Computed values

compound & symmetry & system & method & remark & volume per atom [Å³/atom] & experiment \\
\hline
CoI$_{2}$ & P$\bar{3}$m1 & - & r2SCAN+rVV10 & doubtful & 29 & - \\
As$_{2}$GaIn$_{2}$P & P3m1 & +2% uniaxial strain along [0001] & r2SCAN & - & 26 & - \\
galena (PbS) & Fm-3m & - & PBE & - & 27 & volume 26.15 Å³/atom (diffraction) \\
ilmenite-type LiO$_{3}$Ta & - & - & PBEsol & - & 11 & LiO3Ta (R3c): volume 10.57 Å³/atom (293 K, diffraction) \\